formula  symmetry  system  method  remark  result  expt.
Cu3Au5  #139  uniaxial strain ∥ [110]: -0.8%  PBEsol  -  lattice constant a 5.604 Å; c 7.658 Å; crystal density 16.23 g/cm³; average nearest-neighbour interatomic distance 2.748 Å; minimum distance from Cu to its nearest neighbors 2.748 Å; longest center-to-vertex distance in the Cu coordination polyhedron 2.802 Å  -
MgAl4GeN6  #8  keeping the MgAl4ZrN6 lattice  PBE0@PBE  -  computed lowest direct band-gap energy E_dir 4.604 eV  -
PdNiGe2  #31  (001) in-plane biaxial strain of +3.6%  PBE  -  mean density of states in a window of roughly ±0.2 eV centred on EF 0.307 states/eV per atom; E(ε) − E(0) 18.46 meV/atom; mean in-plane stress σ∥ (positive = tensile) 4.995 GPa  -
VSnS4  P-3m1  -  LDA  -  maximum spin magnetic moment on a single atom 0.983 μ_B  -
GeBi3SbS7  #156  -  rev-vdW-DF2  -  me* 0.23 m_e  -
NbRu  #65  -  PBEsol  -  crystal density 10.42 g/cm³; average nearest-neighbour interatomic distance 2.643 Å; lattice constant a 3.261 Å; b-axis length 4.558 Å; c 4.159 Å; smallest separation between any ruthenium atom and another atom 2.643 Å  -
SnPbCd2Zn4Te8  #6  (010) in-plane biaxial strain of +2.4%  r2SCAN  -  lattice constant a 9.071 Å; b-axis length 4.371 Å; c 13.76 Å; crystal density 5.639 g/cm³; average nearest-neighbour interatomic distance 2.739 Å; minimum distance from Te to its nearest neighbors 2.638 Å  -
Nb3Al3C5  P63/mmc  -  rev-vdW-DF2  -  mean density of states in a window of roughly ±0.4 eV centred on EF 0.302 states/eV per atom  -
TiTa2AlC2  #156  -  PET-MAD-S 1.6 (machine-learned potential)  -  mean atomic volume 13 A^3/atom  -
TaNb2N3  #187  (0001) in-plane biaxial strain of -3%  r2SCAN  -  computed bandgap 0.0 eV  -
Ba2ZrPbO6  #123  -  SevenNet-0 (machine-learned potential)  -  second-order elastic constant C44 63.63 GPa; VRH Poisson's ratio 0.251; longitudinal sound speed in the polycrystalline material 5.550 km/s; S-wave velocity of the polycrystalline material 3.201 km/s; ΘD (elastic) 420.8 K  -
cubic Hf3N4  I-43d  +2% biaxial strain in the (111) plane  PBE  -  mean atomic volume 11 A^3/atom  unstrained Hf3N4 (I-43d): volume = 10.75 Å³/atom (diffraction)
RbHgF3  #221  -  GW (G0W0@LDA)  -  computed bandgap 2.6 eV  -
Ge3Si3N8  #174  (0001) in-plane biaxial strain of +0.5%  PBE  -  lowest optical phonon frequency at Γ (imaginary shown as negative) 137.0 cm-1; average high-frequency dielectric constant 4.710; zero-frequency electronic refractive index (directional average) 2.170; extraordinary minus ordinary refractive index 0.011  -
zirconium diselenide (ZrSe2)  #14  -  PBEsol  -  smallest separation between any zirconium atom and another atom 2.605 Å  -
hexagonal close-packed iridium  -  at 5 GPa  r2SCAN  -  lattice constant a 2.724 Å; c 4.412 Å; crystal density 22.52 g/cm³; average nearest-neighbour interatomic distance 2.709 Å; minimum distance from Ir to its nearest neighbors 2.709 Å; longest center-to-vertex distance in the Ir coordination polyhedron 2.724 Å  Ir (fcc, Fm-3m) at ambient pressure: density = 22.65 g/cm³ (0 K)
Hg2Sb2Te5  #156  P3m1 site ordering, fraction of unlike pairs = 29%  LDA  doubtful: it includes the strain energy of another functional's geometry  enthalpy of formation -0.1 eV/atom  -
HfTaGe2Si2  #5  -  PBEsol  -  enthalpy of formation -0.5 eV/atom  -
Ag3BiS3  #161  -  PBE  -  hole effective mass mh* harmonically averaged over directions 0.524 m_e  -
NbAs  I41md  -  LDA  -  mean atomic volume 17 A^3/atom  volume = 17.39 Å³/atom (diffraction)
Al3Ta3N8  Pm  -  PBEsol  -  mean distance between the Ta site and its first-shell neighbors 1.968 Å  -
potassium metaantimonate (KSbO3)  #148  -  CHGNet 0.3.0 (machine-learned potential)  -  G_VRH 27.45 GPa; Hill Young's modulus EH 72.77 GPa; second-order elastic constant C11 128.8 GPa; second-order elastic constant C12 61.15 GPa; second-order elastic constant C13 43.43 GPa; second-order elastic constant C33 89.15 GPa  -
P4S3Se3  #8  (001) in-plane biaxial strain of +1.2%  RPBE+D3  doubtful  mean density of states in a window of roughly ±0.2 eV centred on EF 0.113 states/eV per atom  -
Pt2NCl  #77  -  SevenNet-l3i5 (machine-learned potential)  -  enthalpy of formation 0.4 eV/atom  -